{"compound": "cubic barium zinc tungstate", "space_group": "Fm-3m, No. 225", "method": "r2SCAN", "lattice constant a [Å]": 8.137, "experiment": "a = 8.122 Å (experimental value quoted from Iwakura et al.)"}
{"compound": "LiNbO3-type zinc metagermanate", "space_group": "R3c, No. 161", "system": "Ta at the Ge position, substituted fraction x = 1/8", "method": "r2SCAN", "lattice constant a [Å]": 5.063, "lattice constant c [Å]": 13.32, "mean distance from the doped site to its 6 nearest neighbours [Å]": 1.985, "change in volume per atom [%]": 3.927}
{"compound": "triclinic CaGe2O5", "space_group": "P-1, No. 2", "system": "W at the Ca position, substituted fraction x = 1/4", "method": "r2SCAN", "lattice constant a [Å]": 5.406, "lattice constant b [Å]": 5.606, "lattice constant c [Å]": 6.943, "change in volume per atom [%]": 1.145}
{"compound": "hexagonal lithium peroxide", "space_group": "P-6m2, No. 187", "method": "r2SCAN", "lattice constant a [Å]": 3.096, "lattice constant c [Å]": 3.940}
{"compound": "RbCuC2", "space_group": "P42/mmc", "method": "r2SCAN", "lattice constant a [Å]": 4.893, "lattice constant c [Å]": 8.332, "experiment": "a = 4.936, c = 8.173 Å (10 K, time-of-flight neutron powder diffraction)"}
{"compound": "tetragonal MgCdZn2S4", "space_group": "I-42m, No. 121", "system": "Cl at the S position, substituted fraction x = 1/20", "method": "r2SCAN", "lattice constant a [Å]": 5.589, "lattice constant c [Å]": 11.31, "mean distance from the doped site to its 4 nearest neighbours [Å]": 2.655, "change in volume per atom [%]": 1.880}
{"compound": "CsCl-type PdAl", "system": "Cd at the Pd position, substituted fraction x = 1/16", "method": "r2SCAN", "lattice constant a [Å]": 3.066, "mean distance from the doped site to its 8 nearest neighbours [Å]": 2.758, "change in volume per atom [%]": 1.447}
{"compound": "Cd2SnSe4", "space_group": "I-4", "system": "Ge substituting for Sn, 1 in 5", "method": "HSE06", "lattice constant a [Å]": 5.844, "lattice constant c [Å]": 11.87, "mean distance from the doped site to its 4 nearest neighbours [Å]": 2.377, "change in volume per atom [%]": -1.277}
{"compound": "orthorhombic Mn3FeCo2Ni10", "space_group": "Fmmm, No. 69", "system": "Ti at the Mn position (site 1 of 2), substituted fraction x = 1/6", "method": "r2SCAN", "remark": "doubtful", "lattice constant a [Å]": 7.127, "lattice constant b [Å]": 9.992, "lattice constant c [Å]": 10.00, "mean distance from the doped site to its 12 nearest neighbours [Å]": 2.516, "change in volume per atom [%]": 0.235}
{"compound": "ScSe2", "system": "sheet", "method": "HSE06", "lattice constant a [Å]": 3.873, "lattice constant b [Å]": 7.108, "height between the outermost atoms [Å]": 3.252}
{"compound": "tetragonal NbMoO5", "space_group": "P4/nmm, No. 129", "system": "F at the O position (next to 1 Nb), substituted fraction x = 1/20", "method": "r2SCAN", "lattice constant a [Å]": 7.001, "lattice constant c [Å]": 4.038, "mean distance from the doped site to its nearest neighbour [Å]": 2.058, "change in volume per atom [%]": 0.927}
{"compound": "monoclinic Ta2PdSe6", "space_group": "C2/m, No. 12", "system": "Nb at the Ta position, substituted fraction x = 1/6", "method": "r2SCAN+D3(BJ)", "lattice constant a [Å]": 12.55, "lattice constant b [Å]": 3.382, "lattice constant c [Å]": 10.47, "mean distance from the doped site to its 7 nearest neighbours [Å]": 2.636, "change in volume per atom [%]": -0.151}
{"compound": "rhombohedral Ti2Mo5", "space_group": "R-3m, No. 166", "method": "r2SCAN", "lattice constant a [Å]": 4.437, "lattice constant c [Å]": 19.23}
{"compound": "CdZn2STe2", "space_group": "C222", "system": "Bi substituting for Te, 25% Bi", "method": "r2SCAN", "lattice constant a [Å]": 4.176, "lattice constant b [Å]": 7.114, "lattice constant c [Å]": 10.04, "mean distance from the doped site to its 4 nearest neighbours [Å]": 2.806, "change in volume per atom [%]": 0.580}
{"compound": "monoclinic Y6Zn5Sn", "space_group": "C2/m, No. 12", "method": "r2SCAN", "lattice constant a [Å]": 8.813, "lattice constant b [Å]": 15.30, "lattice constant c [Å]": 5.089}
{"compound": "trigonal Ti3Mn8Ga", "space_group": "P3m1, No. 156", "system": "vanadium at the Ti position (next to 1 Ga, 12 Mn and 3 Ti), substituted fraction x = 1/9", "method": "r2SCAN", "lattice constant a [Å]": 4.668, "lattice constant c [Å]": 7.705, "mean distance from the doped site to its 16 nearest neighbours [Å]": 2.763, "change in volume per atom [%]": -0.564}
{"compound": "monoclinic HfSn3S8", "space_group": "Pm, No. 6", "method": "r2SCAN+D3(BJ)", "lattice constant a [Å]": 6.358, "lattice constant b [Å]": 3.648, "lattice constant c [Å]": 11.91}
{"compound": "tetragonal TaNb2Ge2", "space_group": "P4/mbm, No. 127", "method": "r2SCAN", "lattice constant a [Å]": 6.835, "lattice constant c [Å]": 3.558}
{"compound": "monoclinic Y2ScIn3Se6", "space_group": "C2/m, No. 12", "method": "HSE06", "lattice constant a [Å]": 7.051, "lattice constant b [Å]": 12.20, "lattice constant c [Å]": 8.065, "density [g/cm³]": 5.209, "mean distance to the nearest neighbour [Å]": 2.894, "β of the conventional cell [°]": 106.9}
{"compound": "Ta2CrRu", "space_group": "Fm-3m", "method": "r2SCAN", "lattice constant a [Å]": 6.237}
{"compound": "orthorhombic Sr2Au3Ga", "space_group": "Pmm2, No. 25", "method": "r2SCAN", "lattice constant a [Å]": 4.040, "lattice constant b [Å]": 4.638, "lattice constant c [Å]": 8.073}
{"compound": "orthorhombic LaRhNiP2", "space_group": "Cmme, No. 67", "system": "Al at the Ni position, substituted fraction x = 1/6", "method": "r2SCAN", "lattice constant a [Å]": 5.871, "lattice constant b [Å]": 5.891, "lattice constant c [Å]": 9.451, "mean distance from the doped site to its 5 nearest neighbours [Å]": 2.442, "change in volume per atom [%]": 1.893}
{"compound": "RbCoO6I", "space_group": "P312", "method": "r2SCAN", "lattice constant a [Å]": 4.973, "lattice constant c [Å]": 6.441}
{"compound": "monoclinic Li8Pb3", "space_group": "C2/m, No. 12", "system": "Cd at the Pb position (14-fold site), substituted fraction x = 1/9", "method": "r2SCAN", "lattice constant a [Å]": 8.172, "lattice constant b [Å]": 4.734, "lattice constant c [Å]": 11.00, "mean distance from the doped site to its 14 nearest neighbours [Å]": 3.110, "change in volume per atom [%]": -0.634}